Computed values

| formula | symmetry | system | functional | remark | result | experimental value |
|---|---|---|---|---|---|---|
| zinc-blende GaN | - | -1.2% biaxial strain in the (110) plane | GFN1-xTB (tight binding) | - | average volume per atom 13 Å³/atom | unstrained GaN (P63mc): volume 11.52 Å³/atom (diffraction) |
| hexagonal Al1 C2 Mo1 Ti2 | P6_3mc, no. 186 | - | HSE06 | - | theoretical VBM–CBM gap 0.0 eV | - |
| rhombohedral ordered In0.75Ga0.25As0.25Sb0.75 | R3m, no. 160 | - | LDA | - | Voigt–Reuss–Hill shear modulus 24.89 GPa; VRH Young's modulus 64.18 GPa; stiffness matrix element C11 86.89 GPa; stiffness matrix element C12 34.63 GPa; stiffness matrix element C13 29.31 GPa; stiffness matrix element C33 96.97 GPa | - |
| SnGe3Si6 | R3m | -1.2% biaxial strain in the (0001) plane | HSE06 | - | average volume per atom 22 Å³/atom | - |
| HfSnO4 | I-4m2 | -0.8% biaxial strain in the (110) plane | r2SCAN | - | average volume per atom 14 Å³/atom | - |
| rhombohedral ordered Cd0.4Zn0.6S0.4Te0.6 | R3m, no. 160 | at 1 GPa | HSE06 | - | theoretical VBM–CBM gap 1.0 eV | - |
| ZrV2S5Se | Cm | - | rVV10 | - | average volume per atom 20 Å³/atom | - |
| BaRuFeS6 | P-6m2 | - | PBEsol | - | enthalpy of formation -0.7 eV atom⁻¹ | - |
| TiPt2S3Se3 | Cm | -1.5% biaxial strain in the (001) plane | r²SCAN+D3(BJ) | without LO-TO splitting | highest optical phonon frequency at Γ 408 cm⁻¹ | - |
| orthorhombic Br1 Cl1 Lu1 Sc1 Te2 | Pmm2, no. 25 | +3% biaxial strain in the (001) plane | r²SCAN+rVV10 | - | theoretical VBM–CBM gap 1.0 eV | - |
| Ti3MoAl2 | P-3m1 | - | r2SCAN | - | enthalpy of formation -0.4 eV atom⁻¹ | - |
| cubic ordered Ta0.5Nb0.5 | Fd-3m, no. 227 | - | PET-OMAD-S (machine-learned potential) | - | average volume per atom 18 Å³/atom | - |